VNi8 (I4/mmm) by DFT-PBEsol => V/N 10.5 Å³/atom
AsS₅Sc₇ (Cmcm, orthorhombic) by r²SCAN+rVV10 => V/N 18.3 Å³/atom
Sr8Pd23AuO32 (I-4m2) by DFT-r2SCAN => V/N 12.5 Å³/atom
SrNb2O4 (Pbcm) by HSEsol => V/N 13.0 Å³/atom
Au₃Cd₅Sr₂ (Cmc2₁, orthorhombic) by DFT-r2SCAN => V/N 24.2 Å³/atom
CuSbS (Pnma) by DFT-HSE06 => V/N 22.9 Å³/atom
FZr₃₆ (P3̄m1, trigonal), nonmagnetic calculation by DFT-r2SCAN => V/N 23.0 Å³/atom
Al₃Fe₄Si (P4/mmm, tetragonal) by DFT-r2SCAN => V/N 11.9 Å³/atom
Ge₄LaRh₆ (P6̄m2, hexagonal) by DFT-r2SCAN => V/N 15.7 Å³/atom
ordered GaAs₀.₂₅P₀.₇₅ (P4̄3m, cubic) by DFT-HSE06 => V/N 21.0 Å³/atom
Mo₄Ta (I4/mmm, tetragonal) by DFT-r2SCAN => V/N 16.1 Å³/atom
Pd3Si (Pnma), no spin by DFT-r2SCAN => V/N 14.5 Å³/atom
BeCaO₂ (P2₁2₁2₁, orthorhombic) by DFT-HSE06 => V/N 10.1 Å³/atom
Ba₂GeO₅Pb (P2₁, monoclinic) by DFT-r2SCAN => V/N 17.8 Å³/atom
Ca₄N₄Ru (P1̄, triclinic) by DFT-r2SCAN => V/N 15.2 Å³/atom
SSe₂Zn₃ (Cc, monoclinic) by DFT-r2SCAN => V/N 21.6 Å³/atom
BiO₃Zn (R3, rhombohedral) by r²SCAN+rVV10 => V/N 12.5 Å³/atom
Y6FeSb2 (P-62m) by DFT-r2SCAN => V/N 27.6 Å³/atom; vs observed: volume 26.85 Å³/atom (diffraction)
defect chalcopyrite CdGa₂Se₄ by DFT-r2SCAN => V/N 26.1 Å³/atom; vs observed: volume 25.28 Å³/atom (diffraction)
Al₂CTa₃ (P4₁32, cubic) by DFT-r2SCAN => V/N 14.7 Å³/atom
F₆ScTl (R3̄, rhombohedral) by r²SCAN+rVV10 => V/N 14.3 Å³/atom
B1 SbSc, nonmagnetic calculation by DFT-r2SCAN => V/N 25.4 Å³/atom; vs observed: SbSc (Fm-3m): volume 25.14 Å³/atom (diffraction)
BaO₈P₂Sn (C2/m, monoclinic) by DFT-HSE06 => V/N 14.4 Å³/atom; vs observed: volume 14.13 Å³/atom (293 K, diffraction)
AlNaP₂S₆ (Fdd2, orthorhombic) by DFT-r2SCAN => V/N 23.6 Å³/atom
beta-CSi by r²SCAN+rVV10 => V/N 10.3 Å³/atom; vs observed: volume 10.35 Å³/atom (diffraction)
Ge₄TaZr₄ (P4₁, tetragonal) by DFT-r2SCAN => V/N 18.6 Å³/atom
FeInPd₆ (P4/mmm, tetragonal) by DFT-r2SCAN => V/N 15.2 Å³/atom
CoGa₈Y₂ (P4/mmm, tetragonal) by DFT-r2SCAN => V/N 17.7 Å³/atom
Cu₂GeHgSTe₃ (Cm, monoclinic) by r²SCAN+rVV10 => V/N 25.9 Å³/atom
Al₂SiTe (C2/m, monoclinic) by DFT-r2SCAN => V/N 26.7 Å³/atom
La₃O₁₀Os₂ (C2/m, monoclinic) by DFT-r2SCAN => V/N 13.2 Å³/atom; vs observed: volume 13.17 Å³/atom (diffraction)
KGaTe2 (I-42d) by DFT-r2SCAN => V/N 36.4 Å³/atom